Calculated properties

Task: estimate the Boltzmann equation in r2SCAN+rVV10 result for ordered Mg0.75Cd0.25Po [I-42m].
Answer: Wigner coherence term as a fraction of the total lattice thermal conductivity at room temperature (r2SCAN, Boltzmann transport) 2.83 %, r2SCAN Boltzmann-transport lattice thermal conductivity anisotropy (highest/lowest direction) at room temperature 1.01, lowest directional κ_L at room temperature (r2SCAN, phonon BTE) 2.99 W/(m K), mean phonon Γ/ω (r2SCAN+vdW, 300 K) 2.0 % and direction-averaged lattice contribution to the thermal conductivity at room temperature from Boltzmann transport theory at the r2SCAN level 3.01 W/(m K)

Task: estimate the Boltzmann equation in r2SCAN result for CsRb5BaSi8O20 [Pm].
Answer: Wigner coherence term as a fraction of the total lattice thermal conductivity at room temperature (r2SCAN, Boltzmann transport) 50.00 %, r2SCAN Boltzmann-transport lattice thermal conductivity anisotropy (highest/lowest direction) at room temperature 2.49, lowest directional κ_L at room temperature (r2SCAN, phonon BTE) 0.47 W/(m K), mean fractional phonon linewidth at room temperature from r²SCAN Boltzmann transport calculations 6.70 % and r2SCAN direction-averaged lattice thermal conductivity κ_L at room temperature 0.73 W/(m K)

Q: What does Boltzmann equation in r2SCAN give for NASICON-type CaZr4(PO4)6?
A: The Wigner coherence term as a fraction of the total lattice thermal conductivity at room temperature (r2SCAN, Boltzmann transport) is 47.00 %, the κ_ph anisotropy (most conductive over least conductive direction) at room temperature in r2SCAN is 1.3, the minimum over directions of the r2SCAN lattice thermal conductivity (LTC) at room temperature is 1.08 W/(m K), the mean fractional phonon linewidth ⟨Γ/ω⟩ at room temperature from r²SCAN is 5.8 % and the direction-averaged lattice contribution to the thermal conductivity at room temperature from Boltzmann transport theory at the r2SCAN level is 1.29 W/(m K).

Q: What does Boltzmann equation in r2SCAN give for ordered AgIn0.5Al0.5O2 [P-3m1]?
A: The Wigner coherence term as a fraction of the total lattice thermal conductivity at room temperature (r2SCAN, Boltzmann transport) is 1.42 %, the r2SCAN Boltzmann-transport lattice thermal conductivity anisotropy (highest/lowest direction) at room temperature is 1.25, the lowest directional κ_L at room temperature (r2SCAN, phonon BTE) is 14.38 W/(m K), the mean fractional phonon linewidth at room temperature from r²SCAN Boltzmann transport calculations is 1.95 %, the direction-averaged lattice contribution to the thermal conductivity at room temperature from Boltzmann transport theory at the r2SCAN level is 15.59 W/(m K) and the direction-averaged κ_L (r2SCAN, 300 K, 50 nm grains) is 8.2 W/(m K).

Task: estimate the Boltzmann equation in r2SCAN+rVV10 result for BiSb3Te6 [C2/m].
Answer: Wigner coherence term as a fraction of the total lattice thermal conductivity at room temperature (r2SCAN, Boltzmann transport) 18.00 %, r2SCAN Boltzmann-transport lattice thermal conductivity anisotropy (highest/lowest direction) at room temperature 3.24, lowest directional κ_L at room temperature (r2SCAN, phonon BTE) 0.48 W/(m K), mean fractional phonon linewidth at room temperature from r²SCAN Boltzmann transport calculations 3.20 % and direction-averaged lattice contribution to the thermal conductivity at room temperature from Boltzmann transport theory at the r2SCAN level 1.19 W/(m K)
In the lab, Bi0.5Sb1.5Te3 (alloy, R-3m) shows a thermal conductivity of 1 W/(m K) (300 K, less the electrons' part).

Task: estimate the Boltzmann equation in r2SCAN result for Gd2GeO5 [P2_1/c].
Answer: Wigner coherence term as a fraction of the total lattice thermal conductivity at room temperature (r2SCAN, Boltzmann transport) 21.63 % and mean fractional phonon linewidth ⟨Γ/ω⟩ at room temperature from r²SCAN 2.9 %

Task: estimate the Boltzmann equation in r2SCAN result for defect chalcopyrite CoGa2S4.
Answer: Wigner coherence term as a fraction of the total lattice thermal conductivity at room temperature (r2SCAN, Boltzmann transport) 0.34 % and mean fractional phonon linewidth at room temperature from r²SCAN Boltzmann transport calculations 0.60 %

Task: estimate the Boltzmann equation in r2SCAN result for SrNb2O4 [Pbcm].
Answer: Wigner coherence term as a fraction of the total lattice thermal conductivity at room temperature (r2SCAN, Boltzmann transport) 1.51 %, r2SCAN Boltzmann-transport lattice thermal conductivity anisotropy (highest/lowest direction) at room temperature 3.31, lowest directional κ_L at room temperature (r2SCAN, phonon BTE) 8.73 W/(m K), mean fractional phonon linewidth at room temperature from r²SCAN Boltzmann transport calculations 0.48 %, direction-averaged lattice contribution to the thermal conductivity at room temperature from Boltzmann transport theory at the r2SCAN level 20.99 W/(m K) and direction-averaged κ_L (r2SCAN, 300 K, 50 nm grains) 11.1 W/(m K)

Task: estimate the Boltzmann equation in r2SCAN result for ordered Hf0.5Zr0.5O2 [P-4m2].
Answer: Wigner coherence term as a fraction of the total lattice thermal conductivity at room temperature (r2SCAN, Boltzmann transport) 15.89 %, r2SCAN Boltzmann-transport lattice thermal conductivity anisotropy (highest/lowest direction) at room temperature 1.32, lowest directional κ_L at room temperature (r2SCAN, phonon BTE) 2.96 W/(m K), mean fractional phonon linewidth at room temperature from r²SCAN Boltzmann transport calculations 7.08 %, direction-averaged lattice contribution to the thermal conductivity at room temperature from Boltzmann transport theory at the r2SCAN level 3.59 W/(m K) and direction-averaged κ_L (r2SCAN, 300 K, 20 nm grains) 3 W/(m K)

Q: What does Boltzmann equation in r2SCAN+rVV10 give for Pt2IrTeSe5 [Cm]?
A: The Wigner coherence term as a fraction of the total lattice thermal conductivity at room temperature (r2SCAN, Boltzmann transport) is 0.66 % and the mean fractional phonon linewidth ⟨Γ/ω⟩ at room temperature from r²SCAN is 0.3 %.

Q: What does Boltzmann equation in r2SCAN+rVV10 give for B3 MgSe?
A: The Wigner coherence term as a fraction of the total lattice thermal conductivity at room temperature (r2SCAN, Boltzmann transport) is 0.69 %, the r2SCAN Boltzmann-transport lattice thermal conductivity anisotropy (highest/lowest direction) at room temperature is 1.00, the lowest directional κ_L at room temperature (r2SCAN, phonon BTE) is 25.40 W/(m K), the mean phonon Γ/ω (r2SCAN+vdW, 300 K) is 0.7 % and the direction-averaged lattice contribution to the thermal conductivity at room temperature from Boltzmann transport theory at the r2SCAN level is 25.40 W/(m K).

Task: estimate the Boltzmann equation in r2SCAN result for Mg2InPN4 [Pmn2_1].
Answer: Wigner coherence term as a fraction of the total lattice thermal conductivity at room temperature (r2SCAN, Boltzmann transport) 0.58 %, κ_ph anisotropy (most conductive over least conductive direction) at room temperature in r2SCAN 1.3, minimum over directions of the r2SCAN lattice thermal conductivity (LTC) at room temperature 25.15 W/(m K), mean fractional phonon linewidth ⟨Γ/ω⟩ at room temperature from r²SCAN 0.6 % and direction-averaged lattice contribution to the thermal conductivity at room temperature from Boltzmann transport theory at the r2SCAN level 30.69 W/(m K)